Simulation summary

Calculations on Al2Pd4TiHf [P-6m2] with r2SCAN yield an intrinsic resistivity at 300 K of 30.7 μΩ·cm.
With HSE06, we obtain for Ga2ZnCuBa2 [P-6m2] a density of electronic states g(E) within roughly 0.2 eV on either side of the Fermi level of 0.755 states/eV per atom.
Calculations on Al2Y6O [Fm-3m] with r2SCAN yield an atomic volume of 24.3 A^3/atom.
Calculations on BaKSeI [P4/mmm] with PBEsol yield a bulk modulus B of 26 GPa.
Calculations on chalcopyrite cadmium germanium diphosphide [I-42d] with r2SCAN yield an atomic volume of 22.5 A^3/atom. In experiments on it, the volume is 22.15 Å³/atom (diffraction).
With AM05, we obtain for Cu2V3 [I4/mmm] a density of electronic states g(E) within roughly 0.2 eV on either side of the Fermi level of 0.730 states/eV per atom.
With r2SCAN, we obtain for Sr2Ca2Cd2P2BiSb [Cm] (on the lattice of Sr2Ca2Mg2P2BiSb) (remark: without LO-TO splitting) a highest-frequency Γ mode without LO–TO splitting of 256 cm-1.
Calculations on Pb4SnSe3Te2 [R3m] with r2SCAN yield a lowest optical-branch frequency at the BZ center (negative for an imaginary mode) of -37.95 cm-1.